Simulation summary

Calculations on beta-Zr2N2S with vdW-DF3-opt2 yield a magnetic moment per atom of 0.00 μ_B/atom.
With r2SCAN+rVV10, we obtain for Nd4O4Se3 (Amm2) (remark: 4f moments left out) a magnetic moment per atom of 0.00 μ_B/atom.
Calculations on ScCoGe (Pnma) with GGA-PBEsol yield a magnetic moment per atom of 0.00 μ_B/atom.
With r²SCAN, we obtain for DyFe2Ge2 (I4/mmm) (remark: 4f moments left out) a magnetic moment per atom of 1.05 μ_B/atom. Experimentally, it has a saturation moment per atom of 2.04 μB (in a saturating field, along c, 2 K, SQUID magnetisation at 55 kOe).
Calculations on ZnPt3O6 (Cmmm) with r2SCAN+U yield a magnetic moment per atom of 0.00 μ_B/atom.
Calculations on RhAl2Si2 (C2/m) with r²SCAN yield a magnetic moment per atom of 0.00 μ_B/atom.
With r²SCAN, we obtain for CaGeF6 (R-3) a magnetic moment per atom of 0.00 μ_B/atom.
Calculations on Pb2ZrTiO6 (I4mm) with r²SCAN yield a magnetic moment per atom of 0.00 μ_B/atom.
With r2SCAN+rVV10, we obtain for Sn2Se3 (P-3m1) a magnetic moment per atom of 0.00 μ_B/atom.
With r2SCAN+U, we obtain for Ca2Mo3O8 (P-1) (remark: the magnetic order is undecided) a magnetic moment per atom of 0.15 μ_B/atom.
Calculations on TmNi6Ge6 (Immm) with r²SCAN (remark: 4f moments left out) yield a magnetic moment per atom of 0.00 μ_B/atom.
Calculations on CaRh3Ge7 (R-3c) with r2SCAN+rVV10 yield a magnetic moment per atom of 0.00 μ_B/atom.
Calculations on Er4O4S3 (Amm2) with r²SCAN (remark: 4f moments left out) yield a magnetic moment per atom of 0.00 μ_B/atom.
Calculations on Na4Sr2TiAs4 (Cmc2_1) with HSE yield a magnetic moment per atom of 0.00 μ_B/atom.
Calculations on Mg3NiO4 (R-3m) with HSE (remark: the magnetic order is undecided) yield a magnetic moment per atom of 0.25 μ_B/atom.
With r²SCAN, we obtain for Dy6Ni2Sn (Immm) (remark: 4f moments left out) a magnetic moment per atom of 0.00 μ_B/atom.
Calculations on Ba(O2)2 (C2/c) with r²SCAN (remark: the magnetic order is undecided) yield a magnetic moment per atom of 0.40 μ_B/atom.
With r²SCAN, we obtain for Hf2Al3 (Fdd2) a magnetic moment per atom of 0.00 μ_B/atom.
Calculations on Sr2GdBiO6 (P21/c) with r²SCAN (remark: the magnetic order is undecided) yield a magnetic moment per atom of 0.00 μ_B/atom.
Calculations on TiGeSb (P4/nmm) with r2SCAN+rVV10 yield a magnetic moment per atom of 0.00 μ_B/atom.
Calculations on SrRh2As2 (I4/mmm) with r²SCAN yield a magnetic moment per atom of 0.00 μ_B/atom.
Calculations on Hf2In5 (P4/mbm) with r²SCAN yield a magnetic moment per atom of 0.00 μ_B/atom.
Calculations on TiNb2C2 (C2/c) with r²SCAN yield a magnetic moment per atom of 0.00 μ_B/atom.
Calculations on ScInSe2 (R-3m) with r²SCAN yield a magnetic moment per atom of 0.00 μ_B/atom.
Calculations on BaNi10P6 (Cmce) with r²SCAN yield a magnetic moment per atom of 0.00 μ_B/atom.
With r2SCAN+U, we obtain for SrCr2O6 (C2/m) (remark: the magnetic order is undecided) a magnetic moment per atom of 0.22 μ_B/atom.
With r2SCAN+rVV10, we obtain for In2AlN3 (Cmc2_1) a magnetic moment per atom of 0.00 μ_B/atom.
Calculations on Li2BeSiS4 (Pc) with r2SCAN+rVV10 yield a magnetic moment per atom of 0.00 μ_B/atom.
Calculations on CsRb2LuTe3 (C2/m) with HSEsol yield a magnetic moment per atom of 0.00 μ_B/atom.
With r²SCAN, we obtain for CaZnGa4 (Cmcm) a magnetic moment per atom of 0.00 μ_B/atom.
With HSE, we obtain for ZnGaON (Pmc21) a magnetic moment per atom of 0.00 μ_B/atom.
With r2SCAN+rVV10, we obtain for CuGeAsS (Pca21) a magnetic moment per atom of 0.00 μ_B/atom.